Simulation summary

| compound | space group | system | method | remark | result | measured |
|---|---|---|---|---|---|---|
| Mo3S4SeTe | Cm | at 2 GPa | GFN1-xTB (tight binding) | doubtful: it relaxed to a cell whose proportions differ from the given one's by over 8% | calculated minimum direct band gap 1.412 eV | - |
| MgVAsO2F8 | Cm | - | HSE06+D3(BJ) | - | calculated minimum direct band gap 4.133 eV; VRH shear modulus G 12.74 GPa; Hill Young's modulus EH 32.99 GPa; isotropic Poisson ratio (VRH) 0.295 | - |
| Zn4S2SeTe | Pm | +0.8% [100] uniaxial strain | DD-RSH-CAM | - | calculated minimum direct band gap 2.361 eV | - |
| AlGaN2 | P4/mmm | -3% [100] uniaxial strain | GLLB-SC | - | calculated minimum direct band gap 3.562 eV | - |
| AlLiRb2F6 | P-3m1 | -3% equibiaxial strain in (11-20), other strain components zero | MGGAC | - | calculated minimum direct band gap 8.973 eV | - |
| Cu2ZnSnSeTe3 | Cm | - | HSE06 | doubtful | calculated minimum direct band gap 0.567 eV | - |
| Al2PTaO8 | Cmmm | - | r2SCAN | - | calculated minimum direct band gap 1.972 eV | - |
| Tl3TeBr | C2/m | at the lattice parameters of Tl3TeCl | HSE06 | - | calculated minimum direct band gap 1.205 eV | - |
| Al6PAs5 | P3m1 | at the lattice parameters of Ga6PAs5 | HSE06 | - | calculated minimum direct band gap 2.602 eV | - |
| Bi3SbS4Br4 | P1 | - | B1WC | - | calculated minimum direct band gap 2.477 eV | - |
| InTlFr2Cl6 | Fm-3m | - | LDA (VWN) | - | calculated minimum direct band gap 2.988 eV | - |
| Cs2CaCd2Se4 | C2/m | -3% biaxial strain in the (010) plane | LDA | - | calculated minimum direct band gap 1.198 eV | - |
| ZrRb2Cl2I4 | C2/m | - | DD-r2SCANH | - | calculated minimum direct band gap 4.019 eV | - |
| SiP | P-3m1 | - | HSE06+D3(BJ) | - | calculated minimum direct band gap 2.638 eV | SiP (Cmc21): band gap 1.71 eV |
| ZnSiN2 | R-3m | +1% [11-20] uniaxial strain | r2SCAN | - | calculated minimum direct band gap 3.305 eV | - |
| HgSrO2 | P63/mmc | at the lattice parameters of CaHgO2 | PBEsol | doubtful: two programs disagree under PBEsol | calculated minimum direct band gap 2.473 eV | - |
| Mg2SrP2O8 | R-3 | - | HSE06 | - | calculated minimum direct band gap 7.427 eV | - |
| HgF2 | P3m1 | - | r2SCAN+rVV10 | - | calculated minimum direct band gap 1.069 eV | - |
| Al4As2PSb | I-4 | - | SCAN | - | calculated minimum direct band gap 1.426 eV | - |
| LaK2RbBr6 | R3 | (0001)-plane biaxial strain: -1% | N12 | - | calculated minimum direct band gap 3.276 eV | - |
| Si5Ge3Sn2 | R3m | - | HSE06 | doubtful | calculated minimum direct band gap 0.240 eV | - |
| LaFClI | R3m | - | HISS | - | calculated minimum direct band gap 4.494 eV | - |
| SnSe2O6 | P21/c | (100)-plane biaxial strain: -1.2% | r2SCANh | - | calculated minimum direct band gap 5.173 eV | - |
| TiHf2Se4S2 | C2/m | - | r2SCAN | - | calculated minimum direct band gap 0.353 eV | - |
| BiScO2S | P4mm | - | BEEF-vdW | - | calculated minimum direct band gap 2.463 eV | - |
| ZnBa2Te2F2 | P-4m2 | - | LDA | - | calculated minimum direct band gap 1.420 eV | - |
| CdHgS2 | Pmn21 | - | HISS+SOC | - | calculated minimum direct band gap 1.582 eV | - |
| InSc3N4 | Pm-3m | at a pressure of 6 GPa | PBEsol | - | calculated minimum direct band gap 0.622 eV | - |
| NaCa2CsCl6 | R3 | on the lattice of NaSr2CsCl6 | PBEsol | - | calculated minimum direct band gap 4.968 eV | - |
| 4H-SiC | P63mc | - | HSE06 | - | calculated minimum direct band gap 4.441 eV | SiC (cubic, F-43m): smallest direct gap 6.0 eV (300 K) |
| InGaAl2N4 | Amm2 | - | DD-RSH-CAM | - | calculated minimum direct band gap 3.430 eV | - |
| CdGeP2 | P-4m2 | at the lattice parameters of ZnGeP2 | HSE06 | - | calculated minimum direct band gap 0.768 eV | unstrained CdGeP2 (I-42d): band gap 1.8 eV |